DFT results

compound	space group	system	theory	remark	result	observed
ordered Mg$_{0.25}$Zn$_{0.75}$O	C2/m	-	PBE+D3(BJ)	doubtful: it includes the strain energy of another functional's geometry	formation energy -1.7 eV/atom	-
Pb6SSe5	Cm	-	revTPSS	-	electron effective mass m* 0.25 m₀	-
In$_{3}$AlP$_{2}$N$_{2}$	Cm	-	PET-MAD-S 1.6 (machine-learned potential)	-	formation energy -0.2 eV/atom	-
CuAl2-type chromium diantimonide	-	spins alternating (110) planes	PBEsol	-	N(E) within ~0.4 eV of E$_{F}$ 0.686 states/eV per atom; maximum site-projected spin moment 1.929 μB; energy relative to the FM-initialized state 2.13 meV per Cr atom	CrSb2 (orthorhombic marcasite, Pnnm): ordered moment 1.9 μB (for Cr, neutron diffraction)
ordered SnS$_{1.25}$Se$_{0.75}$	P3m1	-	HSE06@PBE	-	calculated energy gap 1.2 eV	SnS1.25Se0.75 (alloy, P-3m1): optical gap 1.71 eV (300 K, piezoreflectance)
In3NAs2	P3m1	-	PBEsol	-	mean atomic volume 24 Å³/atom	-
InGaAl2S6	R3, #146	-	PBEsol	-	calculated min. direct gap 1.778 eV	-
FeCoPdAu	Pmmm	-	revTPSS	-	magnetic moment per atom 1.3 μ_B/atom	-
CoGa$_{3}$	P4$_{2}$/mnm	-1.5% uniaxial strain along [001]	PBEsol	-	ΔE vs. the undeformed cell 1.493 meV atom⁻¹; longitudinal stress in uniaxial tension (+) or compression (−) -1.816 GPa	-
LiFe$_{2}$P$_{2}$O$_{8}$	Cm	-	PBE+U	-	formation energy -2.4 eV/atom	-
Ag$_{3}$In	P-3m1	-2.4% biaxial strain in the (0001) plane	PET-OMat-S (machine-learned potential)	without LO-TO splitting	maximum zone-center phonon frequency (no LO-TO splitting) 153 cm⁻¹	-
C15 ZrV$_{2}$	-	-1.2% biaxial strain in the (001) plane	r2SCAN	-	density 6.502 g/cm³; average nearest-neighbor distance 2.712 Å; shortest Zr–neighbor distance in the first coordination shell 3.014 Å; longest center-to-vertex distance in the Zr coordination polyhedron 3.177 Å; perpendicular strain ε$_{⊥}$ along the (001) normal 2.574 %	unstrained ZrV2 (Fd-3m): density 6.4 g/cm³